When triclinic Cu2SiSeS3 (space group P1) is calculated with PET-OMAD-S (machine-learned potential) (remark: without LO-TO splitting), the maximum zone-center phonon frequency (no LO-TO splitting) is 483 cm⁻¹. When AuNi2Sn (space group P4/mmm) is calculated with r²SCAN, the average volume per atom is 14.4 Å³/atom. When tetragonal manganese iron osmium silicide Mn2FeOsSi8 (space group I4/mmm) is calculated with AM05, the electronic density of states near the Fermi level (within about 0.4 eV) is 0.451 states/eV per atom. We ran DD-PBE0 on Rb2SeBr4 (space group I4/mmm) and found that its calculated minimum direct band gap is 4.380 eV. We ran PBEsol on orthorhombic titanium platinum lead silicide Ti4Pt4Pb3Si (space group Amm2) and found that its average volume per atom is 19.4 Å³/atom. When rhombohedral BaSrTe2O8 (space group R-3) is calculated with r2SCAN+D3(BJ) (remark: without LO-TO splitting), the maximum zone-center phonon frequency (no LO-TO splitting) is 814 cm⁻¹. We ran r²SCAN on monoclinic La-Ni-Pt-Zn compound La4NiPt3Zn2 (space group Cm) and found that its electronic density of states near the Fermi level (within about 0.4 eV) is 0.693 states/eV per atom, its isotropic shear modulus μ (Hill approximation) is 25.25 GPa, its Young's modulus (Voigt–Reuss–Hill average) is 69.36 GPa, its highest Γ-point phonon frequency of the simulation cell is 179.5 cm⁻¹, its excess enthalpy over a mechanical mixture of Immm La2Ni2Zn and Immm La2Pt2Zn is -3.389 meV atom⁻¹ and its VRH Poisson's ratio is 0.373. We ran PBEsol on CdHfN2 (space group R-3m) and found that its lowest optical phonon frequency at Γ (imaginary shown as negative) is 62.73 cm⁻¹, its ⟨ε_∞⟩ is 9.618 and its n_∞ (orientational average) is 3.101. When triclinic Sr2Al2Si2P5N (space group P1) is calculated with PBEsol, the heat of formation is -0.70 eV/atom. When hexagonal magnesium molybdenum nitride MgMoN2 (space group P63/mmc) (+2.4% (11-20) biaxial strain) is calculated with HSE06, the calculated bandgap is 1.35 eV. We ran r²SCAN on rhombohedral Au-Cd-Ga compound AuCd2Ga (space group R3m) and found that its electronic density of states near the Fermi level (within about 0.2 eV) is 0.323 states/eV per atom, its avg. Fermi velocity v_F is 11.22 10⁵ m/s, its direction-averaged Drude plasma frequency is 7.425 eV, its basal-plane Drude plasma energy ħω_p is 7.464 eV, its bare c-axis plasma frequency ω_p,c is 7.346 eV and its (ρλ)_avg over directions is 11.06 10⁻¹⁶ Ω m². When tetragonal Sr-Ca-Ag compound SrCaAg2 (space group P4/mmm) is calculated with PET-OMAD-S (machine-learned potential), the isotropic shear modulus μ (Hill approximation) is 17.86 GPa, the Young's modulus (Voigt–Reuss–Hill average) is 45.75 GPa, the second-order elastic constant C11 is 54.03 GPa, the second-order elastic constant C12 is 23.80 GPa, the second-order elastic constant C13 is 25.01 GPa and the second-order elastic constant C33 is 57.50 GPa. When cubic Mg-Sc-Al compound MgSc2Al (space group Fm-3m) (using the MgY2Al cell parameters) is calculated with AM05, the electronic density of states near the Fermi level (within about 0.2 eV) is 0.815 states/eV per atom and the avg. Fermi velocity v_F is 2.974 10⁵ m/s. When orthorhombic cesium lithium copper bromide CsLiCu2Br4 (space group I222) (+1% [100] uniaxial strain, lateral dimensions fixed) is calculated with r²SCAN, the calculated minimum direct band gap is 3.051 eV. When rhombohedral vanadium gallium oxide VGaO3 (space group R-3) (using the VAlO3 cell parameters) is calculated with HSE06, the maximum site-projected spin moment is 1.610 Bohr magnetons. When rhombohedral CSi3 (space group R3m) is calculated with HSE06, the calculated bandgap is 0.00 eV. When antiperovskite Sr3PbO is calculated with rSCAN, the average volume per atom is 27.7 Å³/atom. When Sr3PbO (Pm-3m) is measured, the volume is 27.32 Å³/atom (diffraction). When triclinic SO2 (space group P1) (0.5 GPa) is calculated with HSE06+D3 (remark: without LO-TO splitting), the maximum zone-center phonon frequency (no LO-TO splitting) is 1346 cm⁻¹. As measured, SO2 (Aea2) at ambient pressure has a highest zone-centre phonon of 1322 cm⁻¹ (infrared absorption). We ran HSEsol on Ca4Cu4As2BiSb (space group Imm2) (remark: doubtful: the cell and its end members may not have kept one structure) and found that its excess enthalpy over a mechanical mixture of P-6m2 Ca2Cu2AsSb and P-6m2 Ca2Cu2AsBi is -0.384 meV atom⁻¹. We ran GLLB-SC on tetragonal AlB2N3 (space group P-4m2) (1.5 GPa) and found that its calculated bandgap is 4.31 eV. When tetragonal strontium silver telluride SrAg2Te2 (space group I4/mmm) is calculated with PBEsol, the elastic Debye temperature θ_D is 169.6 K. We ran WC on AgCuF6 (space group P312) (remark: doubtful: a missing or small moment may come from starting with too little spin, or none) and found that its maximum site-projected spin moment is 0.000 Bohr magnetons. When rhombohedral Ge5Si3 (space group R3m) is calculated with r²SCAN, the average volume per atom is 21.7 Å³/atom. When trigonal TiMoS3Se (space group P3m1) (uniaxial strain ε = +2.25% along [11-20]) is calculated with r2SCAN+D3(BJ), the lowest optical phonon frequency at Γ (imaginary shown as negative) is 28.53 cm⁻¹. When triclinic Mg6S2Te3Se (space group P1) is calculated with PBEsol, the heat of formation is -1.07 eV/atom. We ran HSEsol on cubic magnesium palladium copper germanide MgPdCuGe (space group F-43m) and found that its electronic density of states near the Fermi level (within about 0.2 eV) is 0.224 states/eV per atom and its avg. Fermi velocity v_F is 11.56 10⁵ m/s. When trigonal AlGa3Se4F4 (space group P3m1) is calculated with rVV10, the compression modulus is 33 GPa. When monoclinic Y4PAsBi2 (space group P2/m) (using the Sc4PAsBi2 cell parameters) is calculated with r²SCAN, the electronic density of states near the Fermi level (within about 0.2 eV) is 0.160 states/eV per atom. When trigonal InAl2AsP2 (space group P3m1) is calculated with LDA, the second-order elastic constant C13 is 41.61 GPa, the second-order elastic constant C33 is 150.8 GPa, the second-order elastic constant C44 is 35.62 GPa, the VRH Poisson's ratio is 0.276, the hardness (Vickers, empirical estimate) is 6.158 GPa and the isotropic aggregate V_P is 5.901 km s⁻¹. We ran r²SCAN on LaYMn2Rh2P4 (space group C222) and found that its heat of formation is -1.01 eV/atom. We ran vdW-DF-cx on BeHg3S2Se2 (space group Fmm2) (-2% biaxial strain in the (001) plane) and found that its energy relative to the unstrained structure is 3.498 meV atom⁻¹ and its mean in-plane normal stress in the tension-positive convention is -1.156 GPa. We ran HSE06 on TiCrRu5Ir (space group Amm2) (at 16 GPa) and found that its calculated bandgap is 0.00 eV.